Calculated properties

* Au2InAlSe4 [I222]: r2SCAN+rVV10 volume 25.2 Å³/atom
* MnPtF6 [R-3]: PBE volume 14.7 Å³/atom; vs observed: volume 13.30 Å³/atom (diffraction)
* AgCsF5 [P2_1]: r²SCAN volume 18.3 Å³/atom
* CdTlI3 [Cc]: r²SCAN density 5.49 g/cm³, energy above competing phases 51 meV/atom, cohesive energy 2.08 eV/atom
* In2GeTe4 [R-3m]: r2SCAN+rVV10 density 6.41 g/cm³, energy above competing phases 53 meV/atom, cohesive energy 3.04 eV/atom, states at Fermi level 0.19 per eV per atom
* AlNi5KAs2 [P4/mmm]: r²SCAN volume 15.6 Å³/atom
* Fe3Mn4CaO12 [Im-3]: r²SCAN energy of formation -1.99 eV/atom
* anti-K2NiF4-type Ba4As2O: r2SCAN+rVV10 density 5.23 g/cm³, energy above competing phases -26 meV/atom, cohesive energy 4.36 eV/atom
* Mn3NaN4 [Pm-3m]: r²SCAN net moment 0.34 μB/atom
* GaOs2W6Ta [R3m]: r²SCAN density 18.55 g/cm³, energy above competing phases 46 meV/atom, cohesive energy 7.60 eV/atom, states at Fermi level 0.26 per eV per atom
* t-Bi2Pt: r²SCAN bulk modulus 43 GPa
* GeBrCl [R-3]: r2SCAN+rVV10 net moment 0.00 μB/atom
* As2Se3 [C2/m]: HSE06 computed least direct gap 1.14 eV; vs observed: As2Se3 (phase not stated): smallest direct gap 2.0 eV (single crystal, 300 K, optical absorption)
* Mo4VGeB2 [I4/mcm]: r²SCAN shear modulus 151 GPa, Young's modulus 381 GPa
* HfLuSbO6 [P2]: r2SCANh energy of formation -2.98 eV/atom
* TiZrTe4 [P2/m]: r²SCAN density 5.86 g/cm³, energy above competing phases 15 meV/atom, cohesive energy 4.17 eV/atom, states at Fermi level 0.29 per eV per atom
* In2NiBa [Cmcm]: r²SCAN density 6.82 g/cm³, energy above competing phases 93 meV/atom, cohesive energy 3.27 eV/atom, states at Fermi level 0.53 per eV per atom
* Ga5Os3Y4 [Amm2]: r²SCAN density 9.66 g/cm³, cohesive energy 5.15 eV/atom, states at Fermi level 0.645 per eV per atom
* MnP-type MoAs: r2SCAN+rVV10 energy of formation -0.29 eV/atom
* NbLu2LiO6 [P2_1/c]: HSE06 computed least direct gap 5.31 eV, density 7.75 g/cm³, energy above competing phases 50 meV/atom
* SrNiTeO6 [R3], element: Li: derived from the filling of voids (a learned potential's choice of filling) capacity on filling it with Li 71 mAh/g
* MnSO4 [Cmcm], double counting: following, kelvin: 600: PBEsol+DMFT at 600 K magnetic ions' share of the states at the poorer edge of the gap by DMFT, taken as 0 if there is no gap or a wide band sets it 0.0 %, mean lasting moment of the Mn atoms by DMFT 4.9 μB
* Al6Pt5Y3 [Immm]: a learned potential, Reuss's bound at 300 K, on a structure that the potential relaxed and DFT didn't Reuss bulk modulus at 300 K by a learned potential 133.7 GPa
* LiPtRhF6 [P-31c]: r²SCAN net moment 0.00 μB/atom
* rutile-type CoO2: r²SCAN density 5.91 g/cm³, energy above competing phases -7 meV/atom, cohesive energy 4.59 eV/atom, states at Fermi level 0.18 per eV per atom
* Au3Sr2P2I [R-3m]: PBE volume 26.6 Å³/atom
* Ca2CdP2 [Cmc21]: HSE06 volume 23.9 Å³/atom; vs observed: volume 23.95 Å³/atom (296 K, diffraction)
* FeZr6Sb [P4_2/mnm]: r²SCAN computed band gap 0.00 eV
* HoScS3 [R32]: r²SCAN density 4.41 g/cm³, energy above competing phases 41 meV/atom
* Gd2Mo2C3 [C2/m]: PBE largest atomic moment 6.85 μB, magnetisation 1.54 T, size of the spin polarisation at Fermi level 14 %, lead of parallel spins over the best other order 3 meV per magnetic atom
* RbF [Pm-3m]: r²SCAN density 4.51 g/cm³, energy above competing phases 52 meV/atom, cohesive energy 3.63 eV/atom; vs observed: RbF (Fm-3m): cohesive energy 171.5 kcal/mol; RbF (NaCl structure, Fm-3m): density 3.8665 g/cm³
* AlMnPt2 [P4/mmm]: r2SCAN with spin-orbit coupling, self-consistent self-consistent anisotropy constant K in r2SCAN -2.24 MJ/m³, self-consistent anisotropy energy per magnetic atom in r2SCAN -0.813 meV